With HSE06@PBE, we obtain for Ca$_2$NH (P$\bar{3}$m1) a calculated E$_{gap}$ of 2.79 eV.
With GGA-PBEsol, we obtain for Ge$_2$SnSiO$_8$ (P1) a calculated E$_{gap}$ of 3.35 eV.
With HSE06+D3(BJ), we obtain for an ordered CdS$_{0.5}$Se$_{0.5}$(11$\bar{2}$0) slab (P3m1) (6.4 Å thin film) a calculated E$_{gap}$ of 2.77 eV.
With mBJ, we obtain for LuGaAl$_2$O$_6$ (R3) a calculated E$_{gap}$ of 6.22 eV.
With HSE06@PBE, we obtain for a nanosheet of ordered In$_{0.75}$Ga$_{0.25}$Se (Cm) (2-layer) a calculated E$_{gap}$ of 1.63 eV.
Calculations on the (010) surface of Ga2Al3P2As3 (Cm) (4.0 Å film) with GGA-PBEsol yield a calculated E$_{gap}$ of 1.82 eV.
Calculations on ZrOSe (P2$_1$3) with LDA yield a calculated E$_{gap}$ of 1.82 eV.
With HSEsol, we obtain for a chalcopyrite LiGaTe$_2$(110) slab (9.1 Å thin film) a calculated E$_{gap}$ of 2.55 eV. Experiment gives bulk LiGaTe2 (chalcopyrite, I-42d) a band gap of 2.31 eV.
Calculations on Ga$_2$HfMoO$_8$ (Cm) with GW (G₀W₀@PBE) yield a calculated E$_{gap}$ of 3.40 eV.
With HSE06@PBE, we obtain for the (110) surface of zinc-blende GaAs (F-43m) (8.0 Å film) a calculated E$_{gap}$ of 1.65 eV. In experiments on bulk GaAs (F-43m), the band gap is 1.42 eV (300 K).
Calculations on GeO$_2$ (I4$_1$/amd) with PBE+D3(BJ) yield a calculated E$_{gap}$ of 2.37 eV. Measurements on GeO2 (rutile, P42/mnm) find a band gap of 4.68 eV (10 K, optical absorption).
Calculations on a nanosheet of BiSbS$_2$I$_2$ (Pmc2$_1$) (2-layer) with PBE+D3(BJ) yield a calculated E$_{gap}$ of 1.63 eV.
Calculations on ordered Sc$_{0.75}$Al$_{0.25}$N (P$\bar{4}$3m) with r2SCANh yield a calculated E$_{gap}$ of 3.76 eV.
Calculations on a Bi$_2$O$_3$(0001) slab (R$\bar{3}$c) (4.6 Å thin film) with HSE06@PBE yield a calculated E$_{gap}$ of 2.86 eV. In experiments on Bi2O3 (phase not stated), the band gap is 2.8 eV (n-type).
With LDA, we obtain for a (101) film of CaFe2P2 (about 7 Å thick) (remark: doubtful) a calculated E$_{gap}$ of 0.00 eV.
With HSEsol, we obtain for rock-salt SrS a calculated E$_{gap}$ of 3.21 eV. Experimentally, it has a band gap of 4.1 eV (298 K).